In experiments on CuInS2 (chalcopyrite, I-42d), the electron affinity is 4.04 eV. DFT-PBEsol gives a (110)-oriented chalcopyrite copper indium sulfide surface (slab thickness = 3.9 Å) an electron affinity of 4.14 eV.

DFT-r2SCAN gives Be₄TeSe₃ [No. 215] a lattice constant a of 5.296 Å.

DFT-PBE predicts that CuPt-type PtAg has a density of states within about 0.2 eV of the Fermi level of 0.414 states/eV per atom and a mean Fermi velocity of 8.232 10⁵ m/s.

MACE-MPA-0+D3(BJ) (machine-learned potential) gives InGaSe2 [Pmn21] a lowest optical phonon at the zone centre (negative if imaginary) of 20.47 cm⁻¹.

DFT-PBEsol gives SrPbHfTiO₆ [No. 47] a density of 7.902 g/cm³, a mean distance to the nearest neighbour of 2.143 Å, a lattice constant a of 4.044 Å, a lattice constant b of 5.648 Å, a lattice constant c of 5.678 Å and a mean distance from Sr to its 12 nearest neighbours of 2.829 Å.

DFT-PBEsol gives O replacing N (O(N)) (next to 4 In, 1 Sc and 1 Y) in YScInN₃ [No. 107] (dopant: O, 3.7%) a lattice constant a of 3.319 Å, a lattice constant c of 13.91 Å, a mean distance from the doped site to its 6 nearest neighbours of 2.387 Å and a change in volume per atom of -0.097 %.

DFT-r2SCAN gives a neutral Ga vacancy defect (v(Ga)) in GaAlPAs [No. 25] (32-atom simulation cell) a mean outward shift of the defect site's first shell of neighbours of -0.064 Å and a largest shift of a host atom of 0.172 Å.

In experiments on MgO (Fm-3m), the band gap is 7.8 eV. DFT-HSE06 gives MgO [Fm-3m] a calculated band gap of 6.43 eV.

vdW-DF2 predicts that the (001) surface plane of karrooite (magnesium dititanate) [No. 63] (slab thickness = 5.1 Å) has an electron affinity of 3.45 eV.

DFT-PBEsol predicts that a (010)-oriented NiCu₅ surface [No. 12] (slab thickness = 7.5 Å) (remark: doubtful) has a density of states within about 0.2 eV of the Fermi level of 0.460 states/eV per atom.

DFT-PBEsol gives Hf₄Sn₂SiGeO₁₆ [No. 115] a mean electron mass of 0.47 m_e.

r²SCAN+D3(BJ) predicts that a neutral Te vacancy (site 6 of 6) in Bi5SbTe6 [P3m1] (36-atom cell, from the pure elements) (remark: doubtful: it includes the strain energy of another functional's geometry) has a defect formation energy of 2.09 eV.